Computed values

At the PET-OMat-S (machine-learned potential) level, LaCoPdSi2 (space group I-4m2) shows a volume per atom of 17.4 A^3/atom. According to PET-OMat-S (machine-learned potential), WHfSe₅ (space group I4mm) has a volume per atom of 40.8 A^3/atom. According to GGA-PBE, PtNi2TeO6 (space group R3) (-1.6% uniaxial strain along [11-20]) has a volume per atom of 11.5 A^3/atom. At the SevenNet-0 (machine-learned potential) level, Ru6Ir (space group P-3m1) (+1.6% biaxial strain in the (10-10) plane) shows a volume per atom of 14.2 A^3/atom. At the GGA-PBEsol level, NiPtFe₆ (space group P4/mmm) shows a volume per atom of 11.8 A^3/atom. According to GGA-PBE, AlGa₃InSb₅ (space group Imm2) (+2.4% biaxial strain in the (001) plane) has a volume per atom of 32.1 A^3/atom. According to AM05, TiHgCu₂Te₄ (space group I4̄2m) has a volume per atom of 28.9 A^3/atom. According to PBE+D3(BJ), MoWSSe₃ (space group Cm) (-0.8% biaxial strain in the (100) plane) has a volume per atom of 19.0 A^3/atom. According to rigid-ion Morse (force field), CoZnO2 (space group P3m1) (remark: not the ground state) has a volume per atom of 11.8 A^3/atom. At the PBE+U level, MnSr₃O₄F (space group Cc) shows a volume per atom of 15.4 A^3/atom. At the GGA-PBEsol level, Ga₂InScSe₆ (space group P3̄m1) shows a volume per atom of 24.6 A^3/atom. At the PBE+U level, Ga₈MnEu₂ (space group P4/mmm) shows a volume per atom of 20.4 A^3/atom. According to PBE+D3(BJ), γ-InSe (+0.5% biaxial strain in the (0001) plane) has a volume per atom of 29.5 A^3/atom. At the PBE+U level, Rh₃Cr₂Sr₆O₁₅ (space group R32) shows a volume per atom of 14.0 A^3/atom. According to PET-MAD-S 1.6 (machine-learned potential), Ga2SbAs3 (space group Imm2) has a volume per atom of 24.5 A^3/atom. According to GGA-PBEsol, FeLa₂LiO₆ (space group R3̄) (+1.2% biaxial strain in the (0001) plane) has a volume per atom of 11.2 A^3/atom. According to MS2, fcc Au has a volume per atom of 16.9 A^3/atom. Experimentally, Au (Fm-3m) has a volume of 16.96 Å³/atom (diffraction). At the MACE-MPA-0 (machine-learned potential) level, Nb₂ScRbO₆ (space group I4̄2m) shows a volume per atom of 12.8 A^3/atom. At the GGA-PBEsol level, BiAlSr₂O₆ (space group Fm3̄m) shows a volume per atom of 12.5 A^3/atom. At the GGA-PBE level, GeSi₅C₅Sn (space group P3m1) shows a volume per atom of 12.8 A^3/atom. According to GGA-PBEsol, SbInP₂ (space group Cm) has a volume per atom of 23.6 A^3/atom. According to DFT-LDA, TaNb3N4 (space group R-3m) has a volume per atom of 10.4 A^3/atom. According to PET-OMAD-S (machine-learned potential), TiWO₄ (space group Cmmm) (-2% uniaxial strain along [100]) has a volume per atom of 10.6 A^3/atom. According to PET-MAD-S 1.6 (machine-learned potential), Zr₃PbC₂Ge₂ (space group Cmm2) has a volume per atom of 21.9 A^3/atom.